Calculated properties

Calculations on tetragonal CrH$_{3}$Ti (space group P4/nmm, tetragonal) (element: H) with a learned potential, harmonic, on a structure that the potential relaxed and DFT didn't yield a lowest zone-center optical phonon frequency (MLIP, imaginary shown as negative) of 155 cm⁻¹, a MLIP highest zone-center phonon frequency without the non-analytical correction of 1422 cm⁻¹, a minimum phonon frequency over cell-doubling q-points with a machine-learned interatomic potential (negative values denote imaginary frequencies) of 75 cm⁻¹, a largest imaginary phonon frequency from a machine-learning potential (given as negative, 0 if none) of 0 cm⁻¹, a maximum phonon frequency (machine-learning potential) of 1443 cm⁻¹ and a first moment of the normalised phonon DOS from a machine-learned potential of 873 cm⁻¹. With PET-OMat, harmonic (on a structure that the potential relaxed and DFT didn't), we obtain for LiPtH3 (space group Cmcm) (element: H) a lowest zone-center optical phonon frequency (MLIP, imaginary shown as negative) of -501 cm⁻¹, a MLIP highest zone-center phonon frequency without the non-analytical correction of 1890 cm⁻¹, a minimum phonon frequency over cell-doubling q-points with a machine-learned interatomic potential (negative values denote imaginary frequencies) of -522 cm⁻¹, a largest imaginary phonon frequency from a machine-learning potential (given as negative, 0 if none) of -522 cm⁻¹ and a maximum phonon frequency (machine-learning potential) of 1890 cm⁻¹. With a learned potential, harmonic, on a structure that the potential relaxed and DFT didn't, we obtain for hexagonal Hf$_{3}$Sb$_{2}$TcZr$_{3}$ (space group P-62m, hexagonal) a lowest zone-center optical phonon frequency (MLIP, imaginary shown as negative) of 76 cm⁻¹, a MLIP highest zone-center phonon frequency without the non-analytical correction of 200 cm⁻¹, a minimum phonon frequency over cell-doubling q-points with a machine-learned interatomic potential (negative values denote imaginary frequencies) of -18 cm⁻¹, a largest imaginary phonon frequency from a machine-learning potential (given as negative, 0 if none) of -18 cm⁻¹ and a maximum phonon frequency (machine-learning potential) of 217 cm⁻¹. Calculations on triclinic Ca$_{7}$Mg$_{2}$O$_{18}$W$_{3}$ (space group P-1, triclinic) with a learned potential, harmonic, on a structure that the potential relaxed and DFT didn't yield a lowest zone-center optical phonon frequency (MLIP, imaginary shown as negative) of 69 cm⁻¹, a MLIP highest zone-center phonon frequency without the non-analytical correction of 853 cm⁻¹, a minimum phonon frequency over cell-doubling q-points with a machine-learned interatomic potential (negative values denote imaginary frequencies) of -40 cm⁻¹, a largest imaginary phonon frequency from a machine-learning potential (given as negative, 0 if none) of -40 cm⁻¹ and a maximum phonon frequency (machine-learning potential) of 855 cm⁻¹. Calculations on HfBeGe (space group P63/mmc) (element: Ge) with a learned potential, harmonic, on a structure that the potential relaxed and DFT didn't yield a lowest zone-center optical phonon frequency (MLIP, imaginary shown as negative) of 123 cm⁻¹, a MLIP highest zone-center phonon frequency without the non-analytical correction of 632 cm⁻¹, a minimum phonon frequency over cell-doubling q-points with a machine-learned interatomic potential (negative values denote imaginary frequencies) of 75 cm⁻¹, a largest imaginary phonon frequency from a machine-learning potential (given as negative, 0 if none) of 0 cm⁻¹, a maximum phonon frequency (machine-learning potential) of 665 cm⁻¹ and a first moment of the normalised phonon DOS from a machine-learned potential of 287 cm⁻¹. With a learned potential, harmonic, on a structure that the potential relaxed and DFT didn't, we obtain for monoclinic CuLa$_{2}$ (space group C2/m, monoclinic) a lowest zone-center optical phonon frequency (MLIP, imaginary shown as negative) of 51 cm⁻¹, a MLIP highest zone-center phonon frequency without the non-analytical correction of 179 cm⁻¹, a minimum phonon frequency over cell-doubling q-points with a machine-learned interatomic potential (negative values denote imaginary frequencies) of 30 cm⁻¹, a largest imaginary phonon frequency from a machine-learning potential (given as negative, 0 if none) of 0 cm⁻¹, a maximum phonon frequency (machine-learning potential) of 181 cm⁻¹ and a first moment of the normalised phonon DOS from a machine-learned potential of 90 cm⁻¹. With PET-OMAD, harmonic (on a structure that the potential relaxed and DFT didn't), we obtain for tetragonal AsBiK$_{2}$Sr$_{2}$ (space group P4mm, tetragonal) (element: Sr) a lowest zone-center optical phonon frequency (MLIP, imaginary shown as negative) of 19 cm⁻¹, a MLIP highest zone-center phonon frequency without the non-analytical correction of 145 cm⁻¹, a minimum phonon frequency over cell-doubling q-points with a machine-learned interatomic potential (negative values denote imaginary frequencies) of -38 cm⁻¹, a largest imaginary phonon frequency from a machine-learning potential (given as negative, 0 if none) of -38 cm⁻¹ and a maximum phonon frequency (machine-learning potential) of 162 cm⁻¹. Calculations on orthorhombic Cl$_{3}$MgNa (space group Pnma, orthorhombic) (element: Na) with a learned potential, harmonic, on a structure that the potential relaxed and DFT didn't yield a lowest zone-center optical phonon frequency (MLIP, imaginary shown as negative) of 55 cm⁻¹, a MLIP highest zone-center phonon frequency without the non-analytical correction of 314 cm⁻¹, a minimum phonon frequency over cell-doubling q-points with a machine-learned interatomic potential (negative values denote imaginary frequencies) of 42 cm⁻¹, a largest imaginary phonon frequency from a machine-learning potential (given as negative, 0 if none) of 0 cm⁻¹, a maximum phonon frequency (machine-learning potential) of 369 cm⁻¹ and a first moment of the normalised phonon DOS from a machine-learned potential of 173 cm⁻¹. With a learned potential, harmonic, on a structure that the potential relaxed and DFT didn't, we obtain for rock-salt palladium hydride a lowest zone-center optical phonon frequency (MLIP, imaginary shown as negative) of 233 cm⁻¹, a MLIP highest zone-center phonon frequency without the non-analytical correction of 233 cm⁻¹, a minimum phonon frequency over cell-doubling q-points with a machine-learned interatomic potential (negative values denote imaginary frequencies) of 88 cm⁻¹, a largest imaginary phonon frequency from a machine-learning potential (given as negative, 0 if none) of 0 cm⁻¹, a maximum phonon frequency (machine-learning potential) of 697 cm⁻¹ and a first moment of the normalised phonon DOS from a machine-learned potential of 240 cm⁻¹. Calculations on tetragonal Cu$_{2}$LiP$_{2}$ (space group I4/mmm, tetragonal) (element: Li) with a learned potential, harmonic, on a structure that the potential relaxed and DFT didn't yield a lowest zone-center optical phonon frequency (MLIP, imaginary shown as negative) of 96 cm⁻¹, a MLIP highest zone-center phonon frequency without the non-analytical correction of 540 cm⁻¹, a minimum phonon frequency over cell-doubling q-points with a machine-learned interatomic potential (negative values denote imaginary frequencies) of 56 cm⁻¹, a largest imaginary phonon frequency from a machine-learning potential (given as negative, 0 if none) of 0 cm⁻¹, a maximum phonon frequency (machine-learning potential) of 540 cm⁻¹ and a first moment of the normalised phonon DOS from a machine-learned potential of 210 cm⁻¹. With a learned potential, harmonic, on a structure that the potential relaxed and DFT didn't, we obtain for rhombohedral KIO$_{3}$ (potassium iodate) (space group R3, rhombohedral) a lowest zone-center optical phonon frequency (MLIP, imaginary shown as negative) of -18 cm⁻¹, a MLIP highest zone-center phonon frequency without the non-analytical correction of 823 cm⁻¹, a minimum phonon frequency over cell-doubling q-points with a machine-learned interatomic potential (negative values denote imaginary frequencies) of 13 cm⁻¹, a largest imaginary phonon frequency from a machine-learning potential (given as negative, 0 if none) of -18 cm⁻¹ and a maximum phonon frequency (machine-learning potential) of 834 cm⁻¹. Calculations on cubic BePtSr (space group P2$_{1}$3, cubic) with a learned potential, harmonic, on a structure that the potential relaxed and DFT didn't yield a lowest zone-center optical phonon frequency (MLIP, imaginary shown as negative) of 44 cm⁻¹, a MLIP highest zone-center phonon frequency without the non-analytical correction of 476 cm⁻¹, a minimum phonon frequency over cell-doubling q-points with a machine-learned interatomic potential (negative values denote imaginary frequencies) of 31 cm⁻¹, a largest imaginary phonon frequency from a machine-learning potential (given as negative, 0 if none) of 0 cm⁻¹, a maximum phonon frequency (machine-learning potential) of 479 cm⁻¹ and a first moment of the normalised phonon DOS from a machine-learned potential of 194 cm⁻¹. With PET-MAD, harmonic, on a structure that the potential relaxed and DFT didn't, we obtain for tetragonal BaNa$_{10}$O$_{16}$P$_{4}$ (space group P-42$_{1}$c, tetragonal) a lowest zone-center optical phonon frequency (MLIP, imaginary shown as negative) of -24 cm⁻¹, a MLIP highest zone-center phonon frequency without the non-analytical correction of 1075 cm⁻¹, a minimum phonon frequency over cell-doubling q-points with a machine-learned interatomic potential (negative values denote imaginary frequencies) of -19 cm⁻¹, a largest imaginary phonon frequency from a machine-learning potential (given as negative, 0 if none) of -24 cm⁻¹ and a maximum phonon frequency (machine-learning potential) of 1096 cm⁻¹. Calculations on cubic In$_{3}$La (space group Pm-3m, cubic) (element: La) with a learned potential, harmonic, on a structure that the potential relaxed and DFT didn't yield a lowest zone-center optical phonon frequency (MLIP, imaginary shown as negative) of 75 cm⁻¹, a MLIP highest zone-center phonon frequency without the non-analytical correction of 152 cm⁻¹, a minimum phonon frequency over cell-doubling q-points with a machine-learned interatomic potential (negative values denote imaginary frequencies) of 24 cm⁻¹, a largest imaginary phonon frequency from a machine-learning potential (given as negative, 0 if none) of 0 cm⁻¹, a maximum phonon frequency (machine-learning potential) of 159 cm⁻¹ and a first moment of the normalised phonon DOS from a machine-learned potential of 96 cm⁻¹. Calculations on tetragonal BClH$_{4}$Li$_{2}$ (space group I4$_{1}$/a, tetragonal) with a learned potential, harmonic, on a structure that the potential relaxed and DFT didn't yield a lowest zone-center optical phonon frequency (MLIP, imaginary shown as negative) of 38 cm⁻¹, a MLIP highest zone-center phonon frequency without the non-analytical correction of 2513 cm⁻¹, a minimum phonon frequency over cell-doubling q-points with a machine-learned interatomic potential (negative values denote imaginary frequencies) of -87 cm⁻¹, a largest imaginary phonon frequency from a machine-learning potential (given as negative, 0 if none) of -87 cm⁻¹ and a maximum phonon frequency (machine-learning potential) of 2517 cm⁻¹. With PET-MAD, harmonic (on a structure that the potential relaxed and DFT didn't), we obtain for tetragonal Ba$_{2}$OPt (space group I4/mcm, tetragonal) a lowest zone-center optical phonon frequency (MLIP, imaginary shown as negative) of -48 cm⁻¹, a MLIP highest zone-center phonon frequency without the non-analytical correction of 419 cm⁻¹, a minimum phonon frequency over cell-doubling q-points with a machine-learned interatomic potential (negative values denote imaginary frequencies) of -46 cm⁻¹, a largest imaginary phonon frequency from a machine-learning potential (given as negative, 0 if none) of -50 cm⁻¹ and a maximum phonon frequency (machine-learning potential) of 420 cm⁻¹. Calculations on Ti6MoGe (space group Amm2) with a learned potential, harmonic, on a structure that the potential relaxed and DFT didn't yield a lowest zone-center optical phonon frequency (MLIP, imaginary shown as negative) of 72 cm⁻¹, a MLIP highest zone-center phonon frequency without the non-analytical correction of 300 cm⁻¹, a minimum phonon frequency over cell-doubling q-points with a machine-learned interatomic potential (negative values denote imaginary frequencies) of -72 cm⁻¹, a largest imaginary phonon frequency from a machine-learning potential (given as negative, 0 if none) of -72 cm⁻¹ and a maximum phonon frequency (machine-learning potential) of 314 cm⁻¹. Calculations on orthorhombic MoO$_{3}$ (molybdenum trioxide) (space group Pnma, orthorhombic) with a learned potential, harmonic, on a structure that the potential relaxed and DFT didn't yield a lowest zone-center optical phonon frequency (MLIP, imaginary shown as negative) of -177 cm⁻¹, a MLIP highest zone-center phonon frequency without the non-analytical correction of 1020 cm⁻¹, a minimum phonon frequency over cell-doubling q-points with a machine-learned interatomic potential (negative values denote imaginary frequencies) of -177 cm⁻¹, a largest imaginary phonon frequency from a machine-learning potential (given as negative, 0 if none) of -177 cm⁻¹ and a maximum phonon frequency (machine-learning potential) of 1023 cm⁻¹. Experimentally, MoO3 (alpha, orthorhombic layered, Pnma) has a highest zone-centre phonon of 992 cm⁻¹ (300 K, micro-Raman). Calculations on NiAs-type titanium arsenide with PET-MAD, harmonic (on a structure that the potential relaxed and DFT didn't) yield a lowest zone-center optical phonon frequency (MLIP, imaginary shown as negative) of 187 cm⁻¹, a MLIP highest zone-center phonon frequency without the non-analytical correction of 266 cm⁻¹, a minimum phonon frequency over cell-doubling q-points with a machine-learned interatomic potential (negative values denote imaginary frequencies) of 107 cm⁻¹, a largest imaginary phonon frequency from a machine-learning potential (given as negative, 0 if none) of 0 cm⁻¹, a maximum phonon frequency (machine-learning potential) of 271 cm⁻¹ and a first moment of the normalised phonon DOS from a machine-learned potential of 191 cm⁻¹. With a learned potential, harmonic, on a structure that the potential relaxed and DFT didn't, we obtain for monoclinic H$_{6}$NaNbO$_{10}$Si$_{2}$ (space group C2, monoclinic) a lowest zone-center optical phonon frequency (MLIP, imaginary shown as negative) of -46 cm⁻¹, a MLIP highest zone-center phonon frequency without the non-analytical correction of 3791 cm⁻¹, a minimum phonon frequency over cell-doubling q-points with a machine-learned interatomic potential (negative values denote imaginary frequencies) of -43 cm⁻¹, a largest imaginary phonon frequency from a machine-learning potential (given as negative, 0 if none) of -46 cm⁻¹ and a maximum phonon frequency (machine-learning potential) of 3794 cm⁻¹. Calculations on cubic AuBe$_{2}$Cu (space group Fm-3m, cubic) (element: Au) with a learned potential, harmonic, on a structure that the potential relaxed and DFT didn't yield a lowest zone-center optical phonon frequency (MLIP, imaginary shown as negative) of 144 cm⁻¹, a MLIP highest zone-center phonon frequency without the non-analytical correction of 379 cm⁻¹, a minimum phonon frequency over cell-doubling q-points with a machine-learned interatomic potential (negative values denote imaginary frequencies) of 66 cm⁻¹, a largest imaginary phonon frequency from a machine-learning potential (given as negative, 0 if none) of 0 cm⁻¹, a maximum phonon frequency (machine-learning potential) of 416 cm⁻¹ and a first moment of the normalised phonon DOS from a machine-learned potential of 247 cm⁻¹. Calculations on orthorhombic KNaSe (space group Pnma, orthorhombic) (element: K) with a learned potential, harmonic, on a structure that the potential relaxed and DFT didn't yield a lowest zone-center optical phonon frequency (MLIP, imaginary shown as negative) of 63 cm⁻¹, a MLIP highest zone-center phonon frequency without the non-analytical correction of 199 cm⁻¹, a minimum phonon frequency over cell-doubling q-points with a machine-learned interatomic potential (negative values denote imaginary frequencies) of 41 cm⁻¹, a largest imaginary phonon frequency from a machine-learning potential (given as negative, 0 if none) of 0 cm⁻¹, a maximum phonon frequency (machine-learning potential) of 216 cm⁻¹ and a first moment of the normalised phonon DOS from a machine-learned potential of 127 cm⁻¹. With a learned potential, harmonic, on a structure that the potential relaxed and DFT didn't, we obtain for monoclinic ScBO$_{3}$ (scandium borate) (space group C2/c, monoclinic) a lowest zone-center optical phonon frequency (MLIP, imaginary shown as negative) of 72 cm⁻¹, a MLIP highest zone-center phonon frequency without the non-analytical correction of 1279 cm⁻¹, a minimum phonon frequency over cell-doubling q-points with a machine-learned interatomic potential (negative values denote imaginary frequencies) of 52 cm⁻¹, a largest imaginary phonon frequency from a machine-learning potential (given as negative, 0 if none) of 0 cm⁻¹, a maximum phonon frequency (machine-learning potential) of 1288 cm⁻¹ and a first moment of the normalised phonon DOS from a machine-learned potential of 549 cm⁻¹. Calculations on monoclinic Be$_{2}$F$_{8}$LiNa$_{3}$ (space group P2$_{1}$/c, monoclinic) (element: Li) with a learned potential, harmonic, on a structure that the potential relaxed and DFT didn't yield a lowest zone-center optical phonon frequency (MLIP, imaginary shown as negative) of 68 cm⁻¹, a MLIP highest zone-center phonon frequency without the non-analytical correction of 894 cm⁻¹, a minimum phonon frequency over cell-doubling q-points with a machine-learned interatomic potential (negative values denote imaginary frequencies) of 43 cm⁻¹, a largest imaginary phonon frequency from a machine-learning potential (given as negative, 0 if none) of 0 cm⁻¹, a maximum phonon frequency (machine-learning potential) of 977 cm⁻¹ and a first moment of the normalised phonon DOS from a machine-learned potential of 347 cm⁻¹. With a learned potential, harmonic, on a structure that the potential relaxed and DFT didn't, we obtain for orthorhombic Ge$_{2}$MoTiZr$_{2}$ (space group Immm, orthorhombic) a lowest zone-center optical phonon frequency (MLIP, imaginary shown as negative) of 119 cm⁻¹, a MLIP highest zone-center phonon frequency without the non-analytical correction of 310 cm⁻¹, a minimum phonon frequency over cell-doubling q-points with a machine-learned interatomic potential (negative values denote imaginary frequencies) of 63 cm⁻¹, a largest imaginary phonon frequency from a machine-learning potential (given as negative, 0 if none) of 0 cm⁻¹, a maximum phonon frequency (machine-learning potential) of 315 cm⁻¹ and a first moment of the normalised phonon DOS from a machine-learned potential of 197 cm⁻¹. With a learned potential, harmonic, on a structure that the potential relaxed and DFT didn't, we obtain for NiGa (space group P6/mmm) a lowest zone-center optical phonon frequency (MLIP, imaginary shown as negative) of 102 cm⁻¹, a MLIP highest zone-center phonon frequency without the non-analytical correction of 333 cm⁻¹, a minimum phonon frequency over cell-doubling q-points with a machine-learned interatomic potential (negative values denote imaginary frequencies) of 72 cm⁻¹, a largest imaginary phonon frequency from a machine-learning potential (given as negative, 0 if none) of 0 cm⁻¹, a maximum phonon frequency (machine-learning potential) of 357 cm⁻¹ and a first moment of the normalised phonon DOS from a machine-learned potential of 185 cm⁻¹. Calculations on tetragonal As$_{5}$Sr$_{2}$Y$_{5}$ (space group I4/mmm, tetragonal) (element: Sr) with a learned potential, harmonic, on a structure that the potential relaxed and DFT didn't yield a lowest zone-center optical phonon frequency (MLIP, imaginary shown as negative) of 30 cm⁻¹, a MLIP highest zone-center phonon frequency without the non-analytical correction of 214 cm⁻¹, a minimum phonon frequency over cell-doubling q-points with a machine-learned interatomic potential (negative values denote imaginary frequencies) of 12 cm⁻¹, a largest imaginary phonon frequency from a machine-learning potential (given as negative, 0 if none) of 0 cm⁻¹, a maximum phonon frequency (machine-learning potential) of 220 cm⁻¹ and a first moment of the normalised phonon DOS from a machine-learned potential of 142 cm⁻¹. Calculations on cubic H$_{3}$Pd (space group Pm-3m, cubic) with PET-MAD, harmonic (on a structure that the potential relaxed and DFT didn't) yield a lowest zone-center optical phonon frequency (MLIP, imaginary shown as negative) of -225 cm⁻¹, a MLIP highest zone-center phonon frequency without the non-analytical correction of 1525 cm⁻¹, a minimum phonon frequency over cell-doubling q-points with a machine-learned interatomic potential (negative values denote imaginary frequencies) of -428 cm⁻¹, a largest imaginary phonon frequency from a machine-learning potential (given as negative, 0 if none) of -428 cm⁻¹ and a maximum phonon frequency (machine-learning potential) of 1895 cm⁻¹. Calculations on Al2TeO6 (space group P42/mnm) (element: Te) with a learned potential, harmonic, on a structure that the potential relaxed and DFT didn't yield a lowest zone-center optical phonon frequency (MLIP, imaginary shown as negative) of 157 cm⁻¹, a MLIP highest zone-center phonon frequency without the non-analytical correction of 863 cm⁻¹, a minimum phonon frequency over cell-doubling q-points with a machine-learned interatomic potential (negative values denote imaginary frequencies) of 99 cm⁻¹, a largest imaginary phonon frequency from a machine-learning potential (given as negative, 0 if none) of 0 cm⁻¹, a maximum phonon frequency (machine-learning potential) of 927 cm⁻¹ and a first moment of the normalised phonon DOS from a machine-learned potential of 491 cm⁻¹. With a learned potential, harmonic, on a structure that the potential relaxed and DFT didn't, we obtain for MgSb2Se4 (space group C2/m) a lowest zone-center optical phonon frequency (MLIP, imaginary shown as negative) of 12 cm⁻¹, a MLIP highest zone-center phonon frequency without the non-analytical correction of 282 cm⁻¹, a minimum phonon frequency over cell-doubling q-points with a machine-learned interatomic potential (negative values denote imaginary frequencies) of 8 cm⁻¹, a largest imaginary phonon frequency from a machine-learning potential (given as negative, 0 if none) of 0 cm⁻¹, a maximum phonon frequency (machine-learning potential) of 297 cm⁻¹ and a first moment of the normalised phonon DOS from a machine-learned potential of 137 cm⁻¹. With a learned potential, harmonic, on a structure that the potential relaxed and DFT didn't, we obtain for CsBiS2 (space group R-3m) a lowest zone-center optical phonon frequency (MLIP, imaginary shown as negative) of 16 cm⁻¹, a MLIP highest zone-center phonon frequency without the non-analytical correction of 254 cm⁻¹, a minimum phonon frequency over cell-doubling q-points with a machine-learned interatomic potential (negative values denote imaginary frequencies) of -37 cm⁻¹, a largest imaginary phonon frequency from a machine-learning potential (given as negative, 0 if none) of -39 cm⁻¹ and a maximum phonon frequency (machine-learning potential) of 263 cm⁻¹. With PET-OMAD, harmonic (on a structure that the potential relaxed and DFT didn't), we obtain for Na2AuSb (space group Cmcm) (element: Na) a lowest zone-center optical phonon frequency (MLIP, imaginary shown as negative) of 44 cm⁻¹, a MLIP highest zone-center phonon frequency without the non-analytical correction of 198 cm⁻¹, a minimum phonon frequency over cell-doubling q-points with a machine-learned interatomic potential (negative values denote imaginary frequencies) of 29 cm⁻¹, a largest imaginary phonon frequency from a machine-learning potential (given as negative, 0 if none) of 0 cm⁻¹, a maximum phonon frequency (machine-learning potential) of 201 cm⁻¹ and a first moment of the normalised phonon DOS from a machine-learned potential of 110 cm⁻¹.